DFT (PBE) run on Zn4N2IBr (P21) finished: ρ = 5.23 g/cm3, cohesive energy of the solid = 2.51 eV/atom
r2SCAN+rVV10 run on sodium zirconate (C2/m) finished: E_f = -2.85 eV/atom [observed: Na2ZrO3 (C2/c): formation enthalpy = -1686 kJ/mol, or -2.913 eV/atom (powder, 298.15 K, hydrofluoric-acid solution calorimetry)]